compound & symmetry & case & theory & result & expt. \\
\hline
ordered AlAs$_{0.8}$Sb$_{0.2}$ & I$\bar{4}$, #82 & -0.8% uniaxial strain along [001] & GFN1-xTB (tight binding) & mean atomic volume 22.3 A^3/atom & - \\
AgNa$_{2}$AsS$_{4}$ & I$\bar{4}$, #82 & - & GGA-PBEsol & mean atomic volume 22.6 A^3/atom & - \\
VAsO$_{5}$ & P4/nmm, #129 & - & r2SCAN+D3(BJ) & mean atomic volume 12.3 A^3/atom & VAsO5 (P21/c): volume = 11.92 Å³/atom (298 K, diffraction) \\
InNaRb$_{2}$I$_{4}$ & P2/m, #10 & -1.5% biaxial strain in the (100) plane & PET-OMAD-S+D3(BJ) (machine-learned potential) & strain energy 0.781 meV atom⁻¹; direction-averaged in-plane stress σ$_{ip}$ (positive for tension) -0.214 GPa & - \\